DFT results

Compound	Space group	Functional	Volume per atom [Å^3/atom]	observed
Zr2PdPtSn2	Pm	r2SCAN	22	-
C18H12CoN2S2	P21/c	r2SCAN+rVV10	10	volume 9.95 Å³/atom (138 K, diffraction)
ThIr2	Fd-3m	r2SCAN	19	volume 18.60 Å³/atom (diffraction)
Sr2NiZn4Ga3	P-4m2	r2SCAN	19	-
La2Rh2Zn3	C2/m	r2SCAN	20	-
CsLaPdO3	C2/m	r2SCAN	18	-
CdMnCr4Se8	F-43m	r2SCAN	22	-
UCe₂LaO₈	Pmmm, orthorhombic	r2SCAN+U	14	-